First-principles data

Formula	Symmetry	System	Functional	Calculated electronic band gap [eV]	measured
4H-ZnS	P63mc	+1.6% biaxial strain in the (0001) plane	PBE	1.92	unstrained ZnS (4H, P63mc): band gap 3.85 eV
SnGeTe2	Cm	-	PBEsol	0.21	-
HZO	Pc, monoclinic	-4.5% biaxial strain in the (001) plane	PBEsol	3.81	-
In₂GaP₂Sb	I4mm, tetragonal	-	r2SCAN+SOC	0.00	-
Ruddlesden-Popper barium orthoplumbate	I4/mmm, tetragonal	-	GW (G₀W₀@PBE)	1.89	band gap 1.7 eV (tetragonal, powder)
cadmoselite (cadmium selenide)	-	-	GW (G₀W₀@PBE)	1.28	band gap 1.8 eV (295 K)
InGaAl₂O₆	R3, rhombohedral	-1.2% biaxial strain in the (0001) plane	PBE+D3(BJ)	3.15	-
Sn2ZrTe4Se2	-	sheet	PBEsol	0.00	-
Mg2CdO3	C2/m	-0.75% biaxial strain in the (100) plane	r2SCAN+D4	2.67	-
Zn2SSe	R3m	-0.8% uniaxial strain along [0001]	GLLB-SC	2.74	-
LaZn3PAs2	P-6m2	on the lattice of YZn3PAs2	LDA	0.00	-
Mg₄Ta₂S₉	P3̄c1, trigonal	-	HSE06@PBE	2.09	-
SnGeSe₂	Pmn2₁, orthorhombic	+0.8% biaxial strain in the (010) plane	SCAN	0.70	-
SnWO₅	Pm, monoclinic	-	HSE06@PBE	2.13	-
Sb2Se3	-	sheet	PBE	0.76	-
Li₂ZnSnSe₄	I4̄, tetragonal	-1% biaxial strain in the (001) plane	GLLB-SC	2.77	unstrained Li2ZnSnSe4 (monoclinic, Pc): band gap 2.0 eV